Au1 Hf2 Nb1 in P4/mmm, #123 by GGA-PBEsol => formation energy -0.30 eV/atom
Cl6 Cs2 Rb1 Rh1 in Fm-3m, #225, [110]–[001] shear strain: +3% by GGA-PBEsol (remark: without LO-TO splitting) => highest zone-center phonon frequency 330 cm-1
Al1 Cs1 S1 Se1 in Ama2, #40 by GGA-PBEsol => shear modulus (Hill average) 6.63 GPa, Young's modulus (Hill average) 17.26 GPa, highest zone-centre vibration of the computed cell 492.6 cm⁻¹, energy of mixing from CsAlS2 and CsAlSe2 in the Ama2 structure -6.408 meV/atom, Poisson's ratio (Hill average) 0.302, longitudinal speed of sound in a polycrystal 2.698 km/s
SiO2 in C2221, +3% uniaxial strain along [001] by r²SCAN => lattice constant a 4.991 Å, lattice constant b 8.732 Å, lattice constant c 8.457 Å, density 2.165 g/cm³, mean distance to the nearest neighbour 1.609 Å, shortest distance from O to its first shell of neighbours 1.606 Å; vs measured: SiO2 (C2221): a = 5.034, b = 8.755, c = 8.212 Å (diffraction, on the paper's own axes); unstrained SiO2 (α-tridymite, C2221): density = 2.26 g/cm³ (natural mineral)
S4 Te1 Zn5 in I-4m2, #119 by PBEsol+D3 => formation energy -0.69 eV/atom
PtCoO2 in R-3m by GAM => volume 11.0 Å³/atom
Ba1 O3 in Aea2, #41 by HSE (remark: doubtful: two programs disagree under PBEsol) => lattice constant a 6.022 Å
MgIn2S4 in P-42m, on the lattice of MgIn2Se4 by PET-MAD-S 1.6 (machine-learned potential) => lowest optical phonon at the zone centre (negative if imaginary) 73.29 cm⁻¹
Rb2SrIn in P4/mmm, on the lattice of Ba2SrIn by HSE => calculated band gap 0.00 eV
Ru3Ga in I4/mmm, on the lattice of Mn3Ga by GGA-PBEsol (remark: without LO-TO splitting) => highest zone-center phonon frequency 333 cm-1
Cu2 Mg1 S3 Si1 Te1 in Cm, #8 by PET-OMat-S (machine-learned potential) => lowest optical phonon at the zone centre (negative if imaginary) 62.95 cm⁻¹
Mg1 S3 Sr2 in P-3m1, #164, in the Ca2MgS3 lattice by vdW-DF-C09 => calculated band gap 1.95 eV
Ti4AuAsC2 in P-6m2 by r2SCAN+rVV10 (remark: doubtful: it includes the strain energy of another functional's geometry) => formation energy -0.91 eV/atom
In1 O3 P1 in Cmc2_1, #36 by r2SCAN+D3(BJ)-ATM => mean electronic relative permittivity 3.846, long-wavelength refractive index (mean over directions) 1.961
In2 Se5 in I4/m, #87 by GGA-PBEsol => formation energy -0.33 eV/atom
Pt1 S10 Sn2 Zr2 in P-3m1, #164, pressurized to 0.5 GPa by rVV10 => volume 22.2 Å³/atom